1. tetragonal Y2ScInN4(1 0 0) slab [I4/mmm], 9.5 Å film: DFT-LDA calculated lowest direct band-gap energy E_dir 0.317 eV
2. KSb2 [C2/m], (010) surface, 8.4 Å film: r2SCAN meta-GGA calculated lowest direct band-gap energy E_dir 0.452 eV
3. ε-gallium telluride, 2D sheet, 1 layer: HSE06@PBE calculated lowest direct band-gap energy E_dir 2.520 eV; vs expt.: GaTe (P63/mmc): smallest direct gap 1.45 eV (film, optical transmission)
4. MgZnO2 [R3m], (11-20) surface, 8.1 Å film: GLLB-SC calculated lowest direct band-gap energy E_dir 4.595 eV; vs expt.: MgZnO2 (alloy, P63mc): band gap 4.5 eV (film)
5. 3R-molybdenum ditelluride: rSCAN calculated lowest direct band-gap energy E_dir 1.142 eV; vs expt.: MoTe2 (P63/mmc): smallest direct gap 1.06 eV (roughly, as the A exciton's energy, at an unstated temperature, by spectroscopic ellipsometry, on exfoliated multilayer flakes)
6. NaNO2 [Imm2], (010) surface, 13.5 Å film: HSE06@PBE calculated lowest direct band-gap energy E_dir 3.915 eV; vs expt.: bulk NaNO2 (Imm2): optical gap 3.14 eV (293.15 K, optical absorption edge)
7. tetragonal BiSi2NbO8 [I-4m2]: DFT (PBEsol) calculated lowest direct band-gap energy E_dir 0.959 eV
8. In2PAs [R3m], (11-20) surface, 8.6 Å film: r²SCAN+D3(BJ) calculated lowest direct band-gap energy E_dir 1.302 eV
9. wurtzite magnesium telluride(10-10) slab, 4.0 Å film: WC calculated lowest direct band-gap energy E_dir 2.865 eV; vs expt.: bulk MgTe (β, wurtzite, P63mc): band gap 3.49 eV (direct)
10. monoclinic Pb5S2Se3(1 1 0) slab [C2/m], 16.4 Å film: DFT (PBE) calculated lowest direct band-gap energy E_dir 0.939 eV
11. trigonal HgZnSSe(11-20) slab [P3m1], 6.1 Å film: HSE06 hybrid DFT calculated lowest direct band-gap energy E_dir 2.514 eV
12. zinc-blende CuCl [F-43m]: HSE06 hybrid DFT calculated lowest direct band-gap energy E_dir 2.463 eV; vs expt.: band gap 3.3 eV (at the zone centre)
13. tetragonal B2Te5 [I4/m]: HSE06 hybrid DFT calculated lowest direct band-gap energy E_dir 1.607 eV
14. m-hafnium oxide: AM05 calculated lowest direct band-gap energy E_dir 4.119 eV; vs expt.: smallest direct gap 5.61 eV (monoclinic, powder, 300 K, diffuse reflectance)
15. monoclinic W2Se3S [Cm]: PBE+D3(BJ) calculated lowest direct band-gap energy E_dir 1.366 eV
16. monoclinic WMoS3Te [Pm], 2D sheet, 2 layers: PBE0@PBE calculated lowest direct band-gap energy E_dir 1.881 eV
17. monoclinic Sb4S3Te3 [C2/m]: HSE06@PBE calculated lowest direct band-gap energy E_dir 0.675 eV
18. monoclinic Ge2Sc2Se2Te3(0 1 0) slab [Cm], 5.7 Å film: DFT (PBE) calculated lowest direct band-gap energy E_dir 1.158 eV
19. cubic NaLiSiH6(1 1 0) slab [F-43m], 5.0 Å film: HSE06@PBE calculated lowest direct band-gap energy E_dir 3.345 eV
20. trigonal Al3PAs2(11-20) slab [P3m1], 5.9 Å film: HSE03 calculated lowest direct band-gap energy E_dir 0.852 eV
21. PbSb2O6-type calcium metaantimonate(11-20) slab, 8.0 Å film: HSE06 hybrid DFT calculated lowest direct band-gap energy E_dir 3.430 eV
22. orthorhombic SnPb2S3(0 1 0) slab [Immm], 8.8 Å film: HSEsol calculated lowest direct band-gap energy E_dir 0.997 eV
23. tetragonal In3P2Sb(1 0 0) slab [I-4m2], 6.5 Å film: DFT (PBE) (remark: doubtful: the gap is so narrow that the bands may be crossed or inverted) calculated lowest direct band-gap energy E_dir 0.707 eV
24. scheelite hafnium germanate(0 0 1) slab, 7.9 Å film: HSE06@PBE calculated lowest direct band-gap energy E_dir 5.405 eV
25. α-quartz SiO2 [P3221], (0001) surface, 7.3 Å film: HSE06@PBE calculated lowest direct band-gap energy E_dir 5.593 eV; vs expt.: bulk SiO2 (P42/mnm): optical gap 8.75 eV (single crystal, 290 K, optical absorption threshold)
26. cubic Mg2OsH6(1 1 1) slab [Fm-3m], 7.6 Å film: DFT (PBEsol) calculated lowest direct band-gap energy E_dir 3.146 eV
27. tetragonal Sr2TiSnO6 [I4/m]: PBE0 calculated lowest direct band-gap energy E_dir 5.272 eV
28. cubic cadmium oxide(1 1 0) slab [F-43m], 9.0 Å film: HSE06+D3(BJ) calculated lowest direct band-gap energy E_dir 1.603 eV; vs expt.: CdO (Fm-3m): smallest direct gap 2.29 eV (polycrystal, optical, degenerate n-type, annealed at 1000 C, Burstein-shifted, photocurrent spectroscopy)
29. ScIn2AlN4, (010) surface slab, about 8 Å thick (on the ordered crystal's own axes), with P for the outermost N: HSEsol calculated lowest direct band-gap energy E_dir 2.116 eV
30. vacancy-ordered double perovskite cesium hexachlorostannate(1 1 1) slab, 6.2 Å film: HSE06@PBE calculated lowest direct band-gap energy E_dir 4.370 eV; vs expt.: bulk Cs2SnCl6 (Fm-3m): optical gap 4.89 eV (powder, diffuse reflectance)
31. orthorhombic Ge5Si(0 1 0) slab [Imm2], 18.0 Å film, hydrogen-capped: HSE06@PBE calculated lowest direct band-gap energy E_dir 1.397 eV
32. Cd2V2O7 [C2/m], (110) surface, 11.1 Å film: r2SCAN meta-GGA calculated lowest direct band-gap energy E_dir 3.077 eV